Calculated properties

r²SCAN predicts that La2Ru2Al in P21/c has an E_form of -0.46 eV per atom.
r2SCAN+rVV10 predicts that AgAl5S8 in C2 has an E_form of -1.13 eV per atom.
In experiments on SiO2 (P3121), the formation enthalpy is -910.9 kJ/mol (298 K, Kubaschewski thermochemical tables). r²SCAN predicts that low quartz (SiO2) has an E_form of -3.02 eV per atom.
r²SCAN gives Pr2InGaO6 in R-3 an E_form of -2.79 eV per atom.
r2SCAN+rVV10 gives Ca2BeAs2 in Ibam an E_form of -1.14 eV per atom.
r²SCAN predicts that AcCuSn in P63/mmc has an E_form of -0.63 eV per atom.
r²SCAN gives CsLiTl2O4 in R3m an E_form of -1.12 eV per atom.
r²SCAN gives CaScGe2 in Pmmn an E_form of -0.77 eV per atom.